{"compound": "PbSi2C3", "space_group": "P3m1", "method": "PBEsol", "atomic volume [Å^3/atom]": 12.7}
{"compound": "high quartz (O2Si)", "system": "uniaxially strained by +4.5% along [1-100], zero transverse strain", "method": "PBEsol", "mean NN distance [Å]": 1.641, "shortest Si–neighbor distance in the first coordination shell [Å]": 1.636, "longest Si bond length in the first coordination shell [Å]": 1.646}
{"compound": "C2HfSi", "space_group": "P6_3mc, No. 186", "method": "HSE06", "calculated direct gap Eg,dir [eV]": 1.817}
{"compound": "Ni4MgGe", "space_group": "P-6m2", "system": "at 5 GPa", "method": "PBEsol", "electronic DOS in a window of about ±0.2 eV centered on the Fermi energy [states/eV per atom]": 0.607}
{"compound": "MnS", "space_group": "Cmc2_1, No. 36", "system": "under uniaxial strain of -1.5% in the [100] direction", "method": "PBEsol", "remark": "doubtful", "directionally averaged hole effective mass (harmonic mean) [m_0]": 8.231}
{"compound": "double perovskite CuO6Sr2W", "method": "PBE", "atomic volume [Å^3/atom]": 12.9, "experimental value": "volume = 12.40 Å³/atom (diffraction)"}
{"compound": "AgBr2Na", "space_group": "P4/mmm, No. 123", "system": "at the lattice parameters of NaAgCl2", "method": "BLYP", "calculated energy band gap [eV]": 1.15}
{"compound": "Ag6ZnMg", "space_group": "P4/mmm", "method": "PET-OMAD-S (machine-learned potential)", "atomic volume [Å^3/atom]": 16.4}
{"compound": "CuZr", "space_group": "Cm, No. 8", "system": "+1% (010) biaxial strain", "method": "PBEsol", "longest Zr bond length in the first coordination shell [Å]": 3.365, "strain along the (010) plane normal [%]": -0.998}
{"compound": "ordered Zr0.25Ti0.75Si", "space_group": "Pmm2, No. 25", "method": "MS2", "remark": "doubtful: it includes the strain energy of another functional's geometry", "E_form [eV/atom]": -0.44}
{"compound": "S2Se4Zr3", "space_group": "C2/m, No. 12", "method": "MACE-MPA-0+D3(BJ) (machine-learned potential)", "remark": "without LO-TO splitting", "ω_max(Γ) [cm⁻¹]": 293}
{"compound": "CuPt-ordered Ga2AsSb", "space_group": "R3m", "system": "-0.75% biaxial strain in the (0001) plane", "method": "r²SCAN", "strain along the (0001) plane normal [%]": 0.343}
{"compound": "Mo3S8Sn", "space_group": "Imm2, No. 44", "method": "PBE+D3(BJ)", "atomic volume [Å^3/atom]": 18.6}
{"compound": "layered LiNiO2", "space_group": "R-3m", "system": "+0.75% biaxial strain in the (0001) plane", "method": "PBE", "remark": "doubtful: the average over energy may be far from the value at the Fermi level itself, and can even change the other way", "electronic DOS in a window of about ±0.2 eV centered on the Fermi energy [states/eV per atom]": 0.611}
{"compound": "Cu2NiPt", "space_group": "C2/m, No. 12", "system": "at 3 gigapascals", "method": "PBE", "calculated energy band gap [eV]": 0.00}
{"compound": "ordered In0.5Al0.5P0.5As0.5", "space_group": "Pm, No. 6", "system": "under uniaxial strain of +3% in the [010] direction", "method": "HSE06@PBE", "calculated energy band gap [eV]": 1.62}